monoclinic Mg4Mo2O9 (space group C2/c) / r2SCAN+U (remark: without LO-TO splitting) / highest-frequency Γ mode without LO–TO splitting: 810 cm^-1
orthorhombic lead(II) sulfide (space group Cmcm) / r2SCAN+rVV10 (remark: without LO-TO splitting) / highest-frequency Γ mode without LO–TO splitting: 218 cm^-1 [lab value: PbS (Fm-3m): highest zone-centre phonon = 65 cm⁻¹ (at 300 K)]
trigonal CaBr2·6H2O (space group P321) / r2SCAN+rVV10 (remark: without LO-TO splitting) / highest-frequency Γ mode without LO–TO splitting: 3643 cm^-1
tetragonal K2Na4Fe2O5 (space group P4_2/mnm) / r2SCAN+U (remark: has imaginary modes; without LO-TO splitting) / highest-frequency Γ mode without LO–TO splitting: 730 cm^-1
DyAsTe (space group Pnma) / DFT (r2SCAN) (remark: without LO-TO splitting) / highest-frequency Γ mode without LO–TO splitting: 227 cm^-1
trigonal lithium fluoroborate (space group P3_121) / DFT (r2SCAN) (remark: without LO-TO splitting) / highest-frequency Γ mode without LO–TO splitting: 1144 cm^-1
tetragonal BaAgSF (space group P4/nmm) / DFT (r2SCAN) (remark: without LO-TO splitting) / highest-frequency Γ mode without LO–TO splitting: 293 cm^-1
SnSb2F8 (space group C2/m) / r2SCAN+rVV10 (remark: has imaginary modes; without LO-TO splitting) / highest-frequency Γ mode without LO–TO splitting: 504 cm^-1
monoclinic Hg3Se2S (space group Cc) / r2SCAN+rVV10 (remark: without LO-TO splitting) / highest-frequency Γ mode without LO–TO splitting: 264 cm^-1
orthorhombic Ta2Sb2S7 (space group Imm2) / r2SCAN+rVV10 (remark: without LO-TO splitting) / highest-frequency Γ mode without LO–TO splitting: 402 cm^-1
orthorhombic BaYAuTe2Se (space group Cmcm) / r2SCAN+rVV10 (remark: has imaginary modes; without LO-TO splitting) / highest-frequency Γ mode without LO–TO splitting: 171 cm^-1
monoclinic La2MgMoO6 (space group P2_1/c) / r2SCAN+U (remark: without LO-TO splitting) / highest-frequency Γ mode without LO–TO splitting: 698 cm^-1